Task: estimate the vdW-DF result for orthorhombic Fe-Co-Pt-Ni compound FeCoPtNi (space group Pmmm).
Answer: magnetization M 1.38 Bohr magnetons per atom
When Fe0.25Co0.25Ni0.25Pt0.25 (alloy, Fm-3m) is measured, the saturation moment per atom is 1.456 μB (50 K, isothermal magnetization curve).

Q: What does r2SCAN meta-GGA give for 4H-zinc(II) sulfide (space group P6₃mc) (under +1.8% shear between [0001] and [11̄00])?
A: The electron effective mass is 0.20 m0.
Experimentally, unstrained ZnS (phase not stated) has an electron mass of 0.27 m_e.

Task: estimate the LAK result for tetragonal Ti-Au-In compound TiAuIn₂ (space group P4/mmm).
Answer: electronic density of states near the Fermi level (within about 0.2 eV) 0.552 states/eV per atom and Fermi-surface average of vF 4.474 10⁵ m/s

Q: What does DFT-LDA give for triclinic magnesium pyroarsenate (space group P1̄)?
A: The electron effective mass is 0.41 m0.

Q: What does r2SCAN meta-GGA give for trigonal Sn₄FeAl₂O (tin iron aluminum oxide) (space group P3̄m1)?
A: The magnetization M is 0.29 Bohr magnetons per atom.

Task: estimate the SOGGA11 result for monoclinic B₈AsP₃Sb₄ (space group C2).
Answer: electron effective mass 0.28 m0

Task: estimate the r2SCAN meta-GGA result for Zr3Ga4 (space group Immm) (-0.5% biaxial strain in the (001) plane).
Answer: longest Zr bond length in the first coordination shell 3.238 Å and perpendicular strain ε⊥ along the (001) normal 0.234 %

Q: What does DFT (PBEsol) give for CsCl-type TiRu?
A: The unit-cell parameter a is 3.046 Å, the mass density is 8.755 g/cm^3 and the average distance from each atom to its closest neighbor is 2.638 Å.
Experiment gives TiRu (Pm-3m) a = 3.06 Å.